{"formula": "Ge3Si6C", "sg": "Cm", "xc": "HSE06 hybrid DFT", "calculated electronic band gap [eV]": 0.55}
{"formula": "CuAu", "sg": "Pmmn", "measured": "CuAu (P4/mmm): volume 14.39 Å³/atom (diffraction)", "xc": "optB88-vdW", "remark": "doubtful: it relaxed to a cell whose proportions differ from the given one's by over 8%", "atomic volume [Å³/atom]": 15.3}
{"formula": "Sn2Au2CuAg3", "sg": "Amm2", "xc": "DFT-LDA", "remark": "doubtful: it includes the strain energy of another functional's geometry", "formation energy from the elements [eV/atom]": 0.00}
{"formula": "Al2GaIn5O12", "sg": "P1", "xc": "DFT-LDA", "remark": "doubtful: it includes the strain energy of another functional's geometry", "mixing enthalpy with respect to R-3 In3AlO6 and R-3 Ga3AlO6 [meV atom⁻¹]": 14.33}
{"formula": "Ga2PtRh3", "sg": "P2/m", "xc": "DFT (PBEsol)", "D(E) averaged from about 0.2 eV below to about 0.2 eV above EF [states/eV per atom]": 0.686, "GH [GPa]": 94.85, "Young's modulus E in the Hill approximation [GPa]": 251.0, "ν (Hill average)": 0.323, "longitudinal sound speed in the polycrystalline material [km s⁻¹]": 5.301, "shear sound speed (polycrystalline) [km s⁻¹]": 2.710}
{"formula": "HfTiPd", "sg": "P4/nmm", "xc": "MACE-MPA-0 (machine-learned potential)", "formation energy from the elements [eV/atom]": -0.48}
{"formula": "Pt2ZnGa2", "sg": "P-3m1", "xc": "DFT (PBEsol)", "remark": "without LO-TO splitting", "highest optical phonon frequency at Γ [cm⁻¹]": 223}
{"formula": "RhSbS", "sg": "P213", "measured": "density 7.79 g/cm³ (pyrite type, 298 K, ordered, X-ray density), a = 6.027 Å (pyrite type, 298 K, ordered)", "xc": "r2SCAN meta-GGA", "theoretical density [g/cm3]": 7.628, "average nearest-neighbor distance [Å]": 2.481, "unit-cell edge length a [Å]": 6.069, "mean distance d_avg of the 6 nearest atoms from the Rh site [Å]": 2.530}
{"formula": "Zn2MgSrF8", "sg": "Cmmm", "xc": "HSE06 hybrid DFT", "calculated direct band gap [eV]": 7.353}
{"formula": "CuCd2Ti6", "sg": "Fmmm", "case": "+1.5% [010] uniaxial strain", "xc": "r2SCAN meta-GGA", "atomic volume [Å³/atom]": 17.2}
{"formula": "NbNi2Cu", "sg": "I4/mmm", "xc": "DFT (PBEsol)", "formation energy from the elements [eV/atom]": -0.17}
{"formula": "K2S2O5", "sg": "P21/m", "case": "(001)-plane biaxial strain: -0.75%", "xc": "PET-MAD-S 1.6+D3(BJ) (machine-learned potential)", "frequency of the lowest Γ-point optical mode (negative values denote imaginary frequencies) [cm⁻¹]": 55.90}
{"formula": "LiNO2", "sg": "Imm2", "measured": "LiNO2 (phase not stated): formation enthalpy -372.4 kJ/mol (298 K)", "xc": "DFT (PBEsol)", "formation energy from the elements [eV/atom]": -0.99}
{"formula": "Ca3Sr2BaAs6", "sg": "R32", "xc": "DFT (PBEsol)", "calculated electronic band gap [eV]": 0.00}
{"formula": "Hg2CdMgSe4", "sg": "I-42m", "xc": "WC", "remark": "doubtful: it includes the strain energy of another functional's geometry", "formation energy from the elements [eV/atom]": -0.55}
{"formula": "YSeO3F", "sg": "P21/m", "case": "+1.5% uniaxial strain along [100], other dimensions held", "xc": "HSE06 hybrid DFT", "calculated direct band gap [eV]": 5.671}